First-principles data

HgMg3Te4 (space group Pmm2) | DFT-HSE06 | calculated band gap: 2.07 eV
monoclinic MnFe4PtNi2 (010) (space group Cm), film thickness 5.4 Å | DFT-HSE06 | calculated band gap: 0.00 eV
Ta2NbP, slab model of the (010) surface, thickness: approx. 14 Å, indexing: ordered cell, substitution: Mo for outermost Nb | HSE03 | calculated band gap: 0.00 eV
tetragonal FePt2 (001) (space group I4_1/amd), film thickness 17.2 Å | HISS | calculated band gap: 0.00 eV
tetragonal Zr2Al3 (110) (space group P4/m), film thickness 9.4 Å | DFT-HSE06 | calculated band gap: 0.00 eV
La5PtZn4 (space group P4/mmm), (110) surface, 7.8 Å film | DFT-HSE06 | calculated band gap: 0.00 eV
BaCaCuO3 (space group C2/m), (100) surface, 6.2 Å film | r2SCAN+D3(BJ)-ATM | calculated band gap: 0.00 eV
tetragonal ZrWCoSi2 (100) (space group I-4m2), film thickness 5.6 Å | BEEF-vdW | calculated band gap: 0.00 eV
γ-InSe (space group R3m), sheet, 2 layers | SCAN+rVV10 | calculated band gap: 1.35 eV [experimental value: InSe (gamma, layered, R3m): optical gap = 1.9 eV (few layers, 2 layers, photoluminescence)]
tetragonal Ti5MoZn4 (110) (space group P4/mmm), film thickness 6.7 Å | HISS | calculated band gap: 0.00 eV
rhombohedral Ni4Zn (10-11) (space group R-3m), film thickness 6.5 Å | DFT-HSE06 | calculated band gap: 0.00 eV
monoclinic Ca5MgTeS5 (space group Cm) | PBE0 | calculated band gap: 3.75 eV
tetragonal BaGaAl (space group P4/nmm) | N12-SX | calculated band gap: 0.00 eV
orthorhombic Cu2GeS3 (space group Cmc2_1) | HISS | calculated band gap: 2.17 eV [experimental value: Cu2GeS3 (Cc): band gap = 1.65 eV (powder, 295 K, quantum-efficiency edge)]
monoclinic In3GaPAs3 (010) (space group Cm), film thickness 8.4 Å | DFT-r2SCAN | calculated band gap: 1.39 eV
In4GeS3 (space group I4/mmm), (100) surface, 5.6 Å film | DFT-HSE06 | calculated band gap: 0.00 eV
monoclinic Ca2IrRhGa (space group C2) | DFT-HSE06 | calculated band gap: 0.00 eV
monoclinic V5Pd7 (100) (space group C2/m), film thickness 12.2 Å | DFT-HSE06 | calculated band gap: 0.00 eV
hexagonal Sc6PtTe2 (10-10) (space group P-62m), film thickness 13.4 Å | HSE12 | calculated band gap: 0.00 eV
MnFe3Co, slab model of the (010) surface, thickness: approx. 8 Å, indexing: ordered cell, substitution: Pd for outermost Mn | DFT-HSE06 | calculated band gap: 0.00 eV
WRh3Al2, slab model of the (101) surface, ~11 Å slab cut parallel to the {301} planes of the tetragonal parent structure | DFT-HSE06 | calculated band gap: 0.00 eV
Sr4O3 (space group P-43m) | evGW@r2SCAN | calculated band gap: 1.02 eV
A-type Tb2O3 (0001), film thickness 11.5 Å | DFT-PBEsol | calculated band gap: 0.00 eV [experimental value: bulk Tb2O3 (Ia-3): band gap = 3.8 eV]
tetragonal Ti4Ru5Ga (110) (space group P4/mmm), film thickness 8.6 Å | HSE12s | calculated band gap: 0.00 eV
InSiTe3 (space group P-31m), sheet, 1 layer | HSE06+D3 | calculated band gap: 1.49 eV
FeZn (space group P4/mmm), (110) surface, 10.7 Å film | DFT-PBEsol | calculated band gap: 0.00 eV
tetragonal RbLiWO4 (space group I-4) | DFT-r2SCAN | calculated band gap: 5.53 eV
LiYbPb, slab model of the (11-20) surface, thickness ~10 Å, Au replacing the outermost Li atoms | DFT-PBEsol | calculated band gap: 0.00 eV
YPd2Sn, slab model of the (110) surface, thickness ~7 Å, Rh replacing the outermost Pd atoms | DFT (LDA) | calculated band gap: 0.00 eV
trigonal IrCu3Al6 (11-20) (space group P3m1), film thickness 8.3 Å | OFR2 | calculated band gap: 0.00 eV
orthorhombic BaCaGe (space group Pnma) | DFT-PBEsol (remark: doubtful: the gap is so narrow that the bands may be crossed or inverted) | calculated band gap: 0.13 eV
NaCNS (space group Pnma), (010) surface, 10.0 Å film | HSE12s | calculated band gap: 5.16 eV